compound; space group; case; experiment; functional; volume [Å³ per atom]
ScAlBN3; Cmcm; -; -; rev-vdW-DF2; 9.9
CoZnO2; P3m1; -; -; SevenNet-l3i5 (machine-learned potential); 12.3
wurtzite ZnS; P63mc; +2% isotropic strain within the (0001) plane; unstrained ZnS (P63mc): volume = 19.81 Å³/atom (diffraction); PET-OMat-S (machine-learned potential); 20.8
ZrTiN2; R-3m; -1% biaxial strain in the (0001) plane; -; DFT-LDA; 10.3
GeSi3; Pmm2; under 2 GPa pressure; -; DFT (PBEsol); 20.3
TaAlN2; P-6; -; -; SevenNet-0 (machine-learned potential); 10.5
Ag; Fm-3m; -; volume = 17.06 Å³/atom (diffraction); AM05; 16.6
Cd3MnTe4; Pmm2; +3% isotropic strain within the (001) plane; -; r2SCAN meta-GGA; 34.8
In5Ga3Te3Se5; Cm; -3% uniaxial strain along [010]; -; PBE+D3(BJ); 29.2
K2CoF5; C2/m; -; -; PBE+U; 15.6
W2Mo2S7Se; P3m1; -; -; MACE-MPA-0+D3(BJ) (machine-learned potential); 18.1
In5Al3N8; C2/m; +1% biaxial strain in the (010) plane; -; r2SCAN meta-GGA; 11.2
B2 NbRu; Pm-3m; -; volume = 16.14 Å³/atom (diffraction); DFT-LDA; 15.1
K2HfCl6; Fm-3m; -; -; r2SCAN meta-GGA; 27.6
davemaoite (CaSiO3); Pm-3m; -; CaSiO3 (P-1): volume = 13.23 Å³/atom (diffraction); r2SCAN meta-GGA; 9.1
BaSrZr2O6; Fm-3m; under 16 GPa pressure; -; rigid-ion Morse (force field); 13.6
rocksalt ZrN; Fm-3m; -; volume = 11.99 Å³/atom (diffraction); r2SCAN meta-GGA; 12.1
CaCuPbO4; I4mm; -; -; SevenNet-l3i5 (machine-learned potential); 12.7
Li4CaN2; I41/amd; -; -; SevenNet-l3i5 (machine-learned potential); 13.0
MoAg; Cmmm; -0.8% isotropic strain within the (001) plane; -; PET-OMat-S (machine-learned potential); 16.2
La2PbSnO6; P4/mmm; -; -; MACE-MPA-0 (machine-learned potential); 15.6
Pb2SSe; R-3m; -; -; PET-OMAD-S (machine-learned potential); 27.1
LaPbAlNbO6; F-43m; +2% isotropic strain within the (111) plane; -; PET-OMat-S (machine-learned potential); 12.6
Ba2ZrSnO6; Fm-3m; -; -; DFT (PBEsol); 14.3
MgZnO2; P4/mmm; -; -; revPBE+D3(BJ); 9.7
Ta4Si3Ge; Pmmm; under 10 GPa pressure; -; DFT (PBEsol); 14.9
Ni2WSn; Fm-3m; -; -; SevenNet-l3i5 (machine-learned potential); 14.2
rocksalt HfC; -; +0.5% isotropic strain within the (110) plane; -; PET-MAD-S 1.6 (machine-learned potential); 12.6
SbGaNP; Pm; -; -; MACE-MPA-0 (machine-learned potential); 18.9
CoPdSi4; R-3m; -; -; AM05; 14.0
In3GaN4; Pm; +2% isotropic strain within the (001) plane; -; DFT (PBE); 15.3
ZnSiSb2; P4/mmm; -; -; vdW-DF; 25.2